Calculated properties

Calculations on rutile rhodium(IV) oxide with DFT-PBEsol yield a frequency of the lowest Γ-point optical mode (negative values denote imaginary frequencies) of 148.2 cm-1, a phonon-induced electrical resistivity parallel to the basal plane at 300 K of 9.445 μΩ cm, an e-ph resistivity at 300 K (I ∥ c) of 12.36 μΩ cm, a λ of 0.172 and an electron MFP at 300 K of 11.93 nm. Measurements on RhO2 (P42/mnm) find a resistivity of 80 μΩ cm (film, 295 K).